DFT results

formula & space group & case & functional & remark & result & measured \\
\hline
rocksalt quicklime & - & (111)-plane biaxial strain: +0.8% & DFT-LDA & - & min. optical phonon freq. at Γ (imag. as negative) 282.5 cm^-1; direction-averaged optical dielectric constant 3.869; n_avg (long-wavelength limit, mean over directions) 1.967; double refraction (ne − no) -0.006 & unstrained CaO (Fm-3m): electronic permittivity 3.28 (square of refractive index); unstrained CaO (lime, Fm-3m): refractive index 1.84 (average index) \\
PtAg₃ & Pm3̄m, No. 221 & (111) biaxial strain, ε∥ = +2%, ε⊥ = 0 & EAM (force field) & without LO-TO splitting & highest phonon wavenumber at q = 0 (without LO–TO splitting) 179 cm^-1 & - \\
Ba₂LiO₂Br & R3̄m, No. 166 & - & GGA-PBEsol & - & min. optical phonon freq. at Γ (imag. as negative) 40.69 cm^-1; direction-averaged optical dielectric constant 3.482; n_avg (long-wavelength limit, mean over directions) 1.866; double refraction (ne − no) -0.145 & - \\
RbCdGaBr₆ & P312, No. 149 & - & r²SCAN & doubtful & hole effective mass mh* harmonically averaged over directions 2.046 m_e & - \\
HgSiTe & P3m1, No. 156 & - & rVV10 & - & electronic DOS in a window of about ±0.4 eV centered on the Fermi energy 0.278 states/eV per atom; maximum zone-centre phonon frequency ω_max of the modelled cell 232.4 cm^-1 & - \\
InGa₃Al₂N₆ & C222, No. 21 & - & r²SCAN & without LO-TO splitting & highest phonon wavenumber at q = 0 (without LO–TO splitting) 728 cm^-1 & - \\
Ti₃TaCN₃ & P4/mmm, No. 123 & - & SevenNet-l3i5 (machine-learned potential) & without LO-TO splitting & highest phonon wavenumber at q = 0 (without LO–TO splitting) 599 cm^-1 & - \\
RbSbTe₂ & R3m, No. 160 & - & GGA-PBEsol & - & atomic volume 36.4 Å³/atom & - \\
Ca3AlGa2Si2NbO14 & C2 & - & GGA-PBEsol & - & ΔHf -2.82 eV atom⁻¹ & - \\
SrMg4Ge3 & P4/mmm & - & PET-OMAD-S (machine-learned potential) & - & ΔHf -0.40 eV atom⁻¹ & - \\
ordered Ge₀.₅Si₁.₅C₃ & Cm, No. 8 & P = 10 GPa & AM05 & - & electronic DOS in a window of about ±0.2 eV centered on the Fermi energy 0.147 states/eV per atom & - \\
VRuPt₂ & P4/mmm, No. 123 & - & MS0 & - & net magnetic moment μ 0.16 μB per atom & - \\
TeSO6 & R-3 & - & DFT-LDA & - & static dielectric constant 20.2 & - \\
LaZn₄Si₃ & P4/mmm, No. 123 & - & PET-OMat-S (machine-learned potential) & without LO-TO splitting & highest phonon wavenumber at q = 0 (without LO–TO splitting) 422 cm^-1 & - \\
Lu₂SnN & R3̄m, No. 166 & - & SevenNet-l3i5 (machine-learned potential) & - & stiffness matrix element C44 55.63 GPa; Voigt-Reuss-Hill Poisson ratio ν_VRH 0.331; longitudinal acoustic velocity (polycrystalline average) 4.341 km/s; polycrystalline shear wave velocity 2.184 km/s; elastic Debye temperature θD 272.5 K & - \\
Fr4K2IBr5 & Cm & - & HSE & doubtful: it includes the strain energy of another functional's geometry & mixing energy relative to Fr₂KI₃ and Fr₂KBr₃ in the P3̄m1 structure 2.836 meV per atom & - \\
L12 NbCo₃ & Pm3̄m, No. 221 & - & DFT-LDA & - & atomic volume 11.3 Å³/atom & - \\
ScNi₂Zn & Immm, No. 71 & - & r2SCAN+rVV10 & doubtful: the average over energy may be far from the value at the Fermi level itself, and can even change the other way & electronic DOS in a window of about ±0.4 eV centered on the Fermi energy 0.640 states/eV per atom & - \\
CaGa₆ & P4/mmm, No. 123 & same cell size and shape as SrGa₆ & r²SCAN & - & computed bandgap energy 0.00 eV & - \\
CaLaZnIn & Imm2, No. 44 & - & PBEsol+SOC & - & electronic DOS in a window of about ±0.4 eV centered on the Fermi energy 0.604 states/eV per atom & - \\
Ir2Ag5 & C2/m & - & r²SCAN & - & atomic volume 16.5 Å³/atom & - \\
Sr4P2ClBr & P2/m & - & r²SCAN & doubtful & me* 0.46 m_e & - \\
Ga₃B₂As₄Sb & Cm, No. 8 & - & r²SCAN & without LO-TO splitting & highest phonon wavenumber at q = 0 (without LO–TO splitting) 594 cm^-1 & - \\
W2InGaO8 & Imm2 & at 4.5 GPa & r²SCAN & - & first-shell O bond distance (max.) 2.168 angstrom; (V − V0)/V0 -1.940 % & - \\
IrPt & Pmma, No. 51 & same cell size and shape as CoPt & GGA-PBEsol & - & min. optical phonon freq. at Γ (imag. as negative) 106.7 cm^-1 & - \\
YZnCuSi₂ & I4̄m2, No. 119 & - & MS2 & - & electronic DOS in a window of about ±0.2 eV centered on the Fermi energy 0.284 states/eV per atom & - \\
LiCd₂AlO₄ & I4̄2m, No. 121 & - & r2SCAN+D3(BJ)-ATM & - & direction-averaged optical dielectric constant 3.678; n_avg (long-wavelength limit, mean over directions) 1.918 & - \\
InAl₃N₂Sb₂ & Cm, No. 8 & - & HSEsol & - & atomic volume 19.9 Å³/atom & - \\
CdBiS₂Br & C2/m, No. 12 & - & r2SCAN+D4 & - & atomic volume 24.9 Å³/atom & volume 24.94 Å³/atom (293 K, diffraction) \\
SnGe5Si2 & Amm2 & - & HISS & - & computed bandgap energy 0.58 eV & - \\
W₂GaC & R3m, No. 160 & (0001)-plane biaxial strain: +1.2% & r²SCAN & - & lattice constant a 3.031 angstrom; c-axis length 19.94 angstrom; mass density 14.12 g/cm^3; mean NN distance 2.278 angstrom; shortest Ga–neighbor distance in the first coordination shell 2.730 angstrom; first-shell Ga bond distance (max.) 3.031 angstrom & - \\
RuNi & P3m1, No. 156 & - & DFT-LDA & - & electronic DOS in a window of about ±0.2 eV centered on the Fermi energy 1.512 states/eV per atom & - \\